First-principles data

crystal	space group	system	experiment	method	remark	result
hexagonal LiIO₃	P6₃	ε_biax = +1.6% in the (0001) plane	unstrained LiIO3 (P63): a = 5.478, c = 5.17 Å (diffraction), density = 4.49 g/cm³	r2SCAN meta-GGA	-	length of lattice vector a 5.564 Å; lattice parameter c 5.123 Å; volumetric mass density 4.397 g/cm3; mean nearest-neighbour (NN) spacing 1.866 Å; shortest I–X distance (X in the first shell) 1.813 Å; d_max from I to its first coordination shell 1.813 Å
MoIr3	P63/mmc	-	-	optB86b-vdW	-	N(E) within ~0.4 eV of E_F 0.662 states/eV per atom
Co3IrPt8	C2/m	-	-	DFT (PBEsol)	-	bulk modulus B 275 GPa
monoclinic Bi₂Sb₂SeTe₅	C2/m	-	-	LDA (VWN)	doubtful: the gap is so narrow that the bands may be crossed or inverted	theoretical band gap 0.1 eV
trigonal AlGa₂AsSb₂	P3m1	-	-	DFT (PBEsol)	-	formation energy -0.2 eV per atom
orthorhombic BTeF	Amm2	-	-	rVV10	-	volume 24 Å^3/atom
tetragonal Ga₆NiCa	P4/mmm	-	-	MACE-MPA-0 (machine-learned potential)	-	formation energy -0.4 eV per atom
CdPbF6	R-3	-	-	r2SCAN meta-GGA	-	volume 16 Å^3/atom
orthorhombic Ti₃NbC₄	Pmmm	-	-	HISS	-	theoretical band gap 0.0 eV
cubic AlHfSr₂O₆	Fm3̄m	-	-	DFT (PBEsol)	-	formation energy -3.1 eV per atom
tetragonal ZnIrNb₂	P4/mmm	-	-	SevenNet-0 (machine-learned potential)	doubtful: it relaxed to a cell whose proportions differ from the given one's by over 8%	frequency of the lowest Γ-point optical mode (negative values denote imaginary frequencies) -134.2 cm^-1
wurtzite BeO	-	ε_biax = +1.5% in the (112̄0) plane	-	SCAN	-	energy relative to the unstrained structure 4.382 meV/atom; average in-plane stress (tensile positive) 7.625 GPa